{"compound": "In3Ga3Se5Te", "space_group": "Cm", "system": "sheet, thickness of 2 layers", "method": "PBE+D3(BJ)", "remark": "doubtful", "E_vac − E_CBM [eV]": 4.12}
{"compound": "Cr2SOBr2", "system": "sheet", "method": "DFT-HSE06", "highest spin magnetic moment among all atomic sites [μ_B]": 3.052}
{"compound": "Zr3TiPt4Si4", "space_group": "Pm", "method": "DFT-r2SCAN", "unit-cell parameter a [angstrom]": 6.568, "unit cell dimension b [angstrom]": 3.882, "cell parameter along the c axis [angstrom]": 7.515}
{"compound": "TiTaRe2", "space_group": "Fm-3m", "system": "(110) surface plane, thickness t = 8.9 Å", "method": "DFT (LDA)", "remark": "doubtful: it includes the strain energy of another functional's geometry", "surface energy σ [J/m²]": 3.40}
{"compound": "ZrO2", "space_group": "P42/nmc", "system": "neutral zirconium interstitial (Zr_i), supercell size: 24 atoms, chemical potential limit: O-rich", "method": "DFT (LDA)", "remark": "doubtful: it includes the strain energy of another functional's geometry", "formation energy [eV]": 13.13}
{"compound": "ordered Sn0.25Ge0.75", "space_group": "R3m", "system": "(11-20) surface plane, H-passivated thin film, t = 6.4 Å", "method": "DFT-r2SCAN", "E_vac − E_CBM [eV]": 3.64}
{"compound": "ordered In0.6Al0.4P", "space_group": "R3m", "system": "(11-20) surface plane, thickness t = 4.1 Å", "method": "DFT-PBE", "mean nearest-neighbor separation [angstrom]": 2.413, "slab thickness d between the centres of the outermost atoms [angstrom]": 2.716, "shortest nearest-neighbor distance [angstrom]": 2.303}
{"compound": "YScInN3", "space_group": "C2/m", "method": "PET-OMat-S (machine-learned potential)", "Voigt–Reuss–Hill shear modulus [GPa]": 97.45, "Young's modulus (Voigt–Reuss–Hill average) [GPa]": 243.2, "polycrystalline Poisson's ratio ν (Hill average)": 0.248, "longitudinal sound speed in the polycrystalline material [km/s]": 6.892, "polycrystalline shear wave velocity [km/s]": 3.990, "Debye temperature Θ_D from the average sound velocity [K]": 558.7}
{"compound": "Nb6BiSb", "space_group": "Pm-3", "system": "cadmium at the antimony position (Cd_Sb), 1 out of 4", "method": "MACE-MPA-0 (machine-learned potential)", "substitution energy E_sub [eV]": 1.89}
{"compound": "orthorhombic MgGeN2", "system": "(100) surface plane, thickness t = 5.5 Å", "method": "PBE+D3", "theoretical band-gap energy [eV]": 1.55, "measured": "MgGeN2 (Pna21): band gap 4.28 eV (film, optical transmittance)"}
{"compound": "Re", "space_group": "P63/mmc", "system": "(0001) surface, 4.5 Å film", "method": "DFT-PBE", "surface energy σ [J/m²]": 2.64}
{"compound": "ordered Zr0.5Ti0.5O2", "space_group": "Pmma", "system": "neutral oxygen interstitial (O_i), 48-site supercell", "method": "DFT-PBEsol", "theoretical largest energy gap near the Fermi level [eV]": 1.367, "theoretical occupied-unoccupied gap [eV]": 0.408, "measured": "undoped Zr0.5Ti0.5O2 (alloy, Pbcn): band gap 3.65 eV (diffuse reflectance at room temperature)"}
{"compound": "α-cristobalite SiO2", "space_group": "P41212", "system": "neutral hydrogen interstitial (H_i), 24-site supercell", "method": "DFT-PBE", "maximum displacement of a host atom from its unrelaxed position [angstrom]": 0.040}
{"compound": "TiGe", "space_group": "P63/mmc", "system": "(0001) surface plane, thickness t = 15.2 Å", "method": "DFT-PBEsol", "remark": "doubtful: it includes the strain energy of another functional's geometry", "surface energy σ [J/m²]": 1.40}
{"compound": "Ag4GeCS6", "space_group": "Cm", "system": "(010) surface plane, thickness t = 5.9 Å", "method": "DFT-PBE", "valence band maximum below the vacuum level [eV]": 5.43}
{"compound": "W2Co2BAs", "space_group": "Pmn21", "method": "DFT-PBEsol", "density [g cm⁻³]": 13.60, "mean nearest-neighbor separation [angstrom]": 2.241, "unit-cell parameter a [angstrom]": 3.422, "unit cell dimension b [angstrom]": 6.017, "cell parameter along the c axis [angstrom]": 6.775, "mean As–neighbor distance (9 nearest neighbors) [angstrom]": 2.474}
{"compound": "FeCo6", "space_group": "R-3m", "method": "MACE-MPA-0 (machine-learned potential)", "mean atomic volume [Å^3/atom]": 11.1}
{"compound": "L12 Pd3Fe", "space_group": "Pm-3m", "system": "(111) surface plane, thickness t = 9.0 Å", "method": "LDA (VWN)", "net magnetization [μB per atom]": 1.05}
{"compound": "NbReSi", "space_group": "P-62m", "system": "germanium at the silicon position (Ge_Si) (6-fold site), 16.7% Ge doping", "method": "PW91", "DOS within ~0.4 eV of E_F [states/eV per atom]": 0.608}
{"compound": "ordered W0.75Mo0.25Se2", "space_group": "Pmm2", "system": "sulfur at the selenium position (S_Se) (site 3 of 4), 1 out of 16", "method": "PBE+D3(BJ)", "substitution energy E_sub [eV]": -0.57}
{"compound": "Si2GeSn", "space_group": "R3m", "method": "DFT-r2SCAN", "remark": "doubtful: it includes the strain energy of another functional's geometry", "ΔH_f [eV/atom]": 0.12}
{"compound": "Hf2ZrCN2", "space_group": "P-3m1", "system": "neutral oxygen interstitial (O_i), relative to the pure elements, supercell of 24 atoms", "method": "AM05", "remark": "doubtful: it includes the strain energy of another functional's geometry", "formation energy [eV]": -0.45}
{"compound": "Zr4C3N", "space_group": "Pm-3m", "method": "SevenNet-0 (machine-learned potential)", "ΔH_f [eV/atom]": -1.11}
{"compound": "Ta2NbC3", "space_group": "I4/mmm", "method": "DFT-PBE", "lowest optical phonon frequency at Γ (imaginary shown as negative) [cm⁻¹]": 132.4}